Simulation summary

Crystal; Space group; System; Functional; Remark; Result; experiment
BaFe2S3(110) slab; Cmcm, #63; 13.5 Å thick film; PBE; doubtful; average DOS within approximately ±0.2 eV of the Fermi level 0.663 states/eV per atom; -
PdNiGeSi; Pmn21; (010) surface, 17.1 Å film; PBE+D2; -; average DOS within approximately ±0.2 eV of the Fermi level 0.415 states/eV per atom; -
zinc(II) selenide(110) slab; -; 10.0 Å thick film; rev-vdW-DF2; -; electron affinity χ 4.07 eV; electron affinity = 4.12 eV ((110) face, photoemission ionisation energy minus band gap)
NaKCl2; P4/mmm, #123; neutral V_Na defect, 32-atom supercell; PBE; doubtful: the moment doesn't fit the electron count, so bands are partly filled on this k-mesh; "calculated widest DOS gap near the Fermi level EF 4.892 eV; calculated HOMO-LUMO energy gap ΔEHL 0.000 eV"; -